Computed values

1. LiCu3TiS4 (space group P-43m): r2SCAN+D4 formation enthalpy -0.96 eV per atom
2. InLa4S9Sb (space group P4_12_12, No. 92): HSE06+D3 volume per atom 23.9 Å^3/atom; vs experiment: volume = 24.90 Å³/atom (293 K, diffraction)
3. BaS2Sn (space group P2_1/c, No. 14): HSE06 volume per atom 29.7 Å^3/atom; vs experiment: volume = 28.57 Å³/atom (diffraction)
4. rubidium tetrachlorocuprate (Rb2CuCl4) (space group Cmce, No. 64): LDA volume per atom 24.7 Å^3/atom; vs experiment: volume = 28.70 Å³/atom (diffraction)
5. S3SnTl2 (space group C2/m, No. 12): revPBE+D3 (remark: D3 may have made this false) formation enthalpy -0.47 eV per atom
6. KTaO3 (space group Pm-3m): vdW-DF-cx vL 7.31 km/s, shear sound velocity 4.30 km/s, θD 602 K; vs experiment: Debye temperature = 594 K (cubic perovskite, from elastic constants, low-temperature limit)
7. half-Heusler titanium cobalt antimonide: PBE K0 142 GPa
8. BrInSb2Se4 (space group C2/m, No. 12): r2SCAN+D4 theoretical band-gap energy 1.30 eV; vs experiment: band gap = 1.35 eV (UV-vis diffuse reflectance)